DFT results

CsCaPO4 [P31c, trigonal] / r²SCAN+rVV10 / ΔEf -2.84 eV per atom
SrCCl [P-3m1, trigonal] / r²SCAN+rVV10 / ΔEf -0.89 eV per atom
Pb4O3IF [P4_2/mnm, tetragonal] / r²SCAN+rVV10 / ΔEf -1.42 eV per atom
LiTiON [P-3m1, trigonal] / r²SCAN+rVV10 / ΔEf -1.98 eV per atom
LiPbF3 [Pm-3m, cubic] / DFT (r2SCAN) / ΔEf -2.78 eV per atom
Au3InBi [Pm] / r²SCAN+rVV10 / ΔEf -0.07 eV per atom
Co2TiSi [Fm-3m, cubic] / DFT (r2SCAN) / ΔEf -0.69 eV per atom [measured: formation enthalpy = -245.6 kJ/mol (powder, 298 K, high-temperature direct synthesis calorimetry)]
W6Mo2ReGa [P4/nmm, tetragonal] / DFT (r2SCAN) / ΔEf 0.00 eV per atom
KAu(IO3)4 [P-1, triclinic] / DFT (r2SCAN) / ΔEf -0.42 eV per atom
PrRu2P2 [I4/mmm, tetragonal] / DFT (LDA) / ΔEf -1.07 eV per atom
SnTa2O6 [C2/c] / DFT (r2SCAN) / ΔEf -2.74 eV per atom
alphaII-VO(PO4) / DFT (r2SCAN) / ΔEf -2.43 eV per atom [measured: VO(PO4) (phase not stated): formation enthalpy = -1658.5 kJ/mol, or -2.4556 eV/atom (298 K)]
BaIrGa [P4/nmm, tetragonal] / DFT (r2SCAN) / ΔEf -0.56 eV per atom
PrCo2Ga7 [I4/mmm, tetragonal] / DFT (r2SCAN) / ΔEf -0.27 eV per atom
RbMgF3 [P63/mmc] / DFT (r2SCAN) / ΔEf -3.46 eV per atom
BaInGeH [R-3m, rhombohedral] / r²SCAN+rVV10 / ΔEf -0.50 eV per atom